Simulation summary

Q: What does MACE-MPA-0 (machine-learned potential) give for CdSO4 (anhydrous cadmium sulfate) (space group Cmcm)?
A: The volume is 12.7 Å3/atom.
Experiment gives CdSO4 (Pmn21) a volume of 12.12 Å³/atom (diffraction).

Q: What does optB88-vdW give for wurtzite MgO (space group P63mc)?
A: The calculated electronic band gap is 3.32 eV.
As measured, MgO (rock salt, Fm-3m) has a band gap of 7.7 eV.

Task: estimate the DFT (PBEsol) result for a neutral P self-interstitial in Al2As2GaP (space group P3m1) (24-atom host supercell, chemical potentials taken from the elemental phases).
Answer: defect formation energy 2.88 eV

Task: estimate the PBE+D3(BJ) result for BaSnF4 (space group P4/nmm) (remark: doubtful).
Answer: reciprocal of the direction-averaged inverse hole effective mass 2.202 m_e

Task: estimate the PBE+D3 result for rock salt lithium chloride.
Answer: formation energy -2.08 eV/atom
In experiments on it, the formation enthalpy is -409 kJ/mol, or -2.12 eV/atom (298 K, thermochemical tables).

Task: estimate the PET-OMat-S (machine-learned potential) result for AlAsFe6N2 (space group I-42m).
Answer: formation energy -0.18 eV/atom

Q: What does rev-vdW-DF2 give for the (001) surface of ZrPtSi (space group Pnma) (11.3 Å film)?
A: The E_vac − E_F is 4.15 eV.

Task: estimate the PW91 result for the (1 0 0) AlGa2NP2 surface (space group Imm2) (7.2 Å slab) (remark: doubtful: it includes the strain energy of another functional's geometry).
Answer: surface formation energy 0.83 J/m2

Task: estimate the DFT (PBEsol) result for BaO6SnSrZr (space group Pmmm).
Answer: formation energy -2.88 eV/atom

Q: What does DFT (PBE) give for Al2NbO8Ta (space group Cm) (remark: doubtful: it includes the strain energy of another functional's geometry)?
A: The formation energy is -2.63 eV/atom.

Task: estimate the DFT (PBEsol) result for a neutral Tl monovacancy in Tl2SiF6 (thallium fluorosilicate) (space group Fm-3m) (cell size N_atoms = 36).
Answer: M_tot per cell 0.996 μ_B and maximum spin magnetic moment on a single atom 0.333 μ_B

Q: What does r2SCAN meta-GGA give for the (0 1 0) surface plane of Al2Se3 (dialuminum triselenide) (space group Cc) (13.4 Å slab)?
A: The mean nearest-neighbor separation is 2.355 Å, the slab thickness d between the centres of the outermost atoms is 13.31 Å and the minimum nearest-neighbour distance is 2.292 Å.

Task: estimate the DFT (PBE) result for Ba2NbO6Ti (space group P4/mmm).
Answer: electronic density of states near the Fermi level (within about 0.4 eV) 0.218 states/eV per atom

Task: estimate the DFT (PBE) result for the (1 1 0) ClFOPb2 surface (space group Cmme) (10.6 Å slab).
Answer: EA 2.93 eV

Q: What does DFT (PBE) give for the (11-20) AlInNSb surface (space group R3m) (7.7 Å slab)?
A: The surface formation energy is 0.33 J/m2.

Task: estimate the SevenNet-0 (machine-learned potential) result for the (1 1 1) CdMg3 surface (space group Pm-3m) (7.5 Å slab).
Answer: surface formation energy 0.50 J/m2

Task: estimate the DFT-LDA result for a film with its surfaces parallel to the (001) planes of SiO2 (silicon(IV) oxide) (~9 Å thick, outermost O replaced by S).
Answer: VBM depth below vacuum 7.20 eV

Q: What does DFT (PBEsol) give for the (100) surface of IrSbTe (space group Pca21) (12.8 Å film)?
A: The mean nearest-neighbor separation is 2.596 Å, the slab thickness d between the centres of the outermost atoms is 11.21 Å and the minimum nearest-neighbour distance is 2.535 Å.

Q: What does DFT (PBEsol) give for As3Ga3In2P2 (space group Cm)?
A: The volume is 23.6 Å3/atom.

Q: What does DFT (PBEsol) give for the (10-10) AlInO3 surface (space group P6_3/mmc) (8.5 Å slab)?
A: The VBM depth below vacuum is 5.78 eV.

Q: What does DFT-LDA give for a sheet of Sn2CuO3 (space group P4/nmm) (1 layer)?
A: The E_vac − E_F is 4.33 eV.

Task: estimate the PET-OMat-S (machine-learned potential) result for a neutral S monovacancy (site 2 of 2) in 3R-tungsten(IV) sulfide (W-rich case, periodic cell with 36 atoms) (remark: doubtful: it includes the strain energy of another functional's geometry).
Answer: defect formation energy 1.53 eV

Q: What does DFT (PBEsol) give for CSWZr (space group P-6m2)?
A: The length of lattice vector a is 3.298 Å and the cell parameter along the c axis is 11.69 Å.

Task: estimate the DFT (PBE) result for Ba2SSe (space group P4/mmm).
Answer: density ρ 4.565 g cm⁻³, mean nearest-neighbor separation 3.273 Å, avg. distance from S to its 6 NNs 3.273 Å and avg. distance from Se to its 6 NNs 3.273 Å

Q: What does MACE-MPA-0 (machine-learned potential) give for P substituting for Te in CdTe (cadmium(II) telluride) (1-in-16 replacement)?
A: The ΔE_sub is 0.85 eV.

Q: What does AM05 give for Sb substituting for Nb in C4NbTaW2 (space group P3m1) (1-in-4 replacement) (remark: doubtful: it includes the strain energy of another functional's geometry)?
A: The ΔE_sub is 6.35 eV.

Task: estimate the DFT (PBEsol) result for the (11-20) HgSe2Zn surface (space group P3m1) (6.2 Å slab).
Answer: calculated electronic band gap 1.50 eV

Q: What does r2SCAN meta-GGA give for GeSi9 (space group R3m)?
A: The calculated max. energy gap near E_F is 0.736 eV and the calculated occupied-unoccupied gap is 0.736 eV.

Task: estimate the PET-OMAD-S (machine-learned potential) result for Nb substituting for Ta in C2TaTi (space group P4/mmm) (1-in-8 replacement).
Answer: ΔE_sub 0.26 eV

Q: What does PET-OMAD-S+D3(BJ) (machine-learned potential) give for zinc blende ZnS (space group F-43m)?
A: The volume is 18.7 Å3/atom.
In experiments on it, the volume is 19.84 Å³/atom (diffraction).

Task: estimate the PET-OMat-S (machine-learned potential) result for Al2GaIn3N6 (space group P31m).
Answer: volume 13.5 Å3/atom

Task: estimate the DFT (PBE) result for N substituting for C in CSiSn2 (space group P3m1) (25% N doping).
Answer: electronic density of states near the Fermi level (within about 0.4 eV) 0.242 states/eV per atom